Calculated properties

| crystal | symmetry | case | method | remark | result | expt. |
|---|---|---|---|---|---|---|
| Sn2Gd2O7 | Fd-3m | shear strain of +3.6% between the [110] and [001] directions | DFT-PBEsol | - | largest spin moment on one atom 6.783 μB; energy relative to the unstrained cell 4.744 meV/atom; shear stress 3.235 GPa | unstrained Sn2Gd2O7 (pyrochlore, Fd-3m): ordered moment 6 μB (for Gd, 0.1 K, powder neutron diffraction) |
| C5H13Cl3N2Mg | P21 | - | rVV10 | without LO-TO splitting | highest zone-center phonon frequency 3223 cm⁻¹ | - |
| ZnN6 | C2 | at 6 gigapascals | vdW-DF2 | - | onset of strong absorption (10 per μm) 3.374 eV; reflectance at 589 nm 16.79 %; refractive index at 589 nm 2.388; extinction coefficient at 589 nm 0.000; refractive index at 193 nm 0.750; extinction coefficient at 193 nm 1.952 | - |
| CdPd7 | Fm-3m | - | DFT-PBEsol | - | lowest optical phonon at the zone centre (negative if imaginary) 97.35 cm⁻¹ | - |
| Bi2ZrTi3P2 | P-6m2 | - | DFT-HSE06 | - | theoretical band gap 0.00 eV | - |
| Co3TiB2 | P6/mmm | - | vdW-DF2 | - | net magnetic moment 0.00 μB per atom | - |
| Hg2Cd2S3Se | Pm | ε_biax = -1.5% in the (010) plane | DFT-PBEsol | - | volume 25.5 Å³ per atom | - |
| MgCd2Se2Te | P3m1 | - | DFT-PBEsol | - | hole mass (harmonic mean over directions) 0.267 m_e; median energy of the optical transitions 4.661 eV | - |